First-principles data

1. MgZnO2 (P3m1), +3.6% biaxial strain in the (0001) plane, other dimensions held: PBEsol computed smallest valence-to-conduction band gap at the same k-point 1.391 eV; vs observed: MgZnO2 (alloy, P63mc): band gap = 4.5 eV (film)
2. Fe₂CoNi (P2/m, no. 10): LDA (remark: doubtful: it includes the strain energy of another functional's geometry) formation energy 0.05 eV atom⁻¹